## TiMo$_3$ (Fm$\bar{3}$m)
MACE-MPA-0 (machine-learned potential) results
volume per atom: 15.8 Å³/atom

## trigonal BaSi2 (P-3m1)
r²SCAN+SOC results
volume per atom: 25.5 Å³/atom
lab value: volume 25.20 Å³/atom (diffraction)

## Sc$_4$As$_3$S (Cmmm)
GGA-PBEsol results
volume per atom: 19.1 Å³/atom

## Mg$_2$ZnO$_3$ (Immm)
rigid-ion Morse (force field) results
remark: doubtful: it relaxed to a cell whose proportions differ from the given one's by over 8%
volume per atom: 10.5 Å³/atom

## zinc-blende GaN (F-43m)
LDA results
volume per atom: 11.2 Å³/atom
lab value: GaN (P63mc): volume 11.52 Å³/atom (diffraction)

## MgAl$_2$HfO$_6$ (R3)
r²SCAN results
volume per atom: 9.7 Å³/atom

## AgPS (Pnma), at p = 3 GPa
HSE results
volume per atom: 20.0 Å³/atom

## Li$_2$InAlSeS$_3$ (Cm)
r²SCAN results
volume per atom: 21.8 Å³/atom

## ScIrGa$_2$ (Cmcm), [010] axis strained uniaxially by -1.5%
PET-OMat-S (machine-learned potential) results
volume per atom: 17.0 Å³/atom

## Ga7N3As4 (R3)
PET-OMat-S (machine-learned potential) results
volume per atom: 17.7 Å³/atom

## diindium sulfide (In$_2$S) (Cmcm), (001) biaxial strain, ε = -4.5%
vdW-DF-C09 results
volume per atom: 22.7 Å³/atom

## In$_2$Bi$_2$Se$_5$ (P$\bar{3}$m1), (0001) biaxial strain, ε = -3%
LDA results
volume per atom: 25.1 Å³/atom

## Mg$_3$Zn$_2$O$_5$ (R$\bar{3}$m), at p = 6 GPa
r²SCAN results
volume per atom: 9.2 Å³/atom

## cubic tetranickel nitride
LDA results
volume per atom: 9.6 Å³/atom

## RbAlSiO$_4$ (I$\bar{4}$)
revTPSS results
volume per atom: 16.7 Å³/atom

## Zr$_3$P$_4$ (I$\bar{4}$3d)
mBEEF results
volume per atom: 17.3 Å³/atom

## Cr$_2$MoSi (Ama2)
GGA-PBEsol results
volume per atom: 12.3 Å³/atom

## Ca$_3$S$_2$Se (Immm)
r²SCAN results
volume per atom: 24.2 Å³/atom

## HfPd$_4$Au (F$\bar{4}$3m)
r²SCAN results
volume per atom: 16.4 Å³/atom

## CaMgC$_4$ (Cmmm)
r²SCAN results
volume per atom: 15.1 Å³/atom

## VSCl (C2/m)
r²SCAN+D3(BJ) results
remark: doubtful
volume per atom: 19.9 Å³/atom

## InTe (Fm-3m)
r²SCAN results
volume per atom: 30.2 Å³/atom
lab value: volume 29.22 Å³/atom (diffraction)

## fluorite-type platinum dialuminide (Fm$\bar{3}$m)
HSE results
volume per atom: 17.1 Å³/atom
lab value: volume 17.20 Å³/atom (diffraction)

## NiCuAg$_3$ (Cm), at p = 16 GPa
EAM (force field) results
volume per atom: 13.7 Å³/atom

## Pt (Fm-3m), +1% uniaxial strain along [111]
r²SCAN+rVV10 results
volume per atom: 15.3 Å³/atom
lab value: unstrained Pt (Fm-3m): volume 15.09 Å³/atom (diffraction)

## rock-salt tungsten monocarbide
MACE-MPA-0 (machine-learned potential) results
volume per atom: 10.2 Å³/atom
lab value: WC (P-6m2): volume 10.38 Å³/atom (300 K, diffraction)

## V$_5$Mo (P$\bar{3}$m1), (0001) biaxial strain, ε = -1.2%
PET-OMAD-S (machine-learned potential) results
volume per atom: 13.3 Å³/atom

## BaCaAs$_2$ (P$\bar{6}$m2), [1$\bar{1}$00] axis strained uniaxially by +2%
r²SCAN results
volume per atom: 31.8 Å³/atom

## Ir$_2$PdGa (P4/mmm)
optB86b-vdW results
volume per atom: 14.4 Å³/atom

## Ru$_4$C$_2$SSe (P$\bar{6}$m2)
LDA results
volume per atom: 12.5 Å³/atom

## Sc2ZrGaC (P4/mmm)
HSE results
volume per atom: 17.8 Å³/atom

## Al (Fm-3m), -1.2% uniaxial strain along [111]
r²SCAN results
volume per atom: 15.9 Å³/atom
lab value: unstrained Al (Fm-3m): volume 16.41 Å³/atom (diffraction)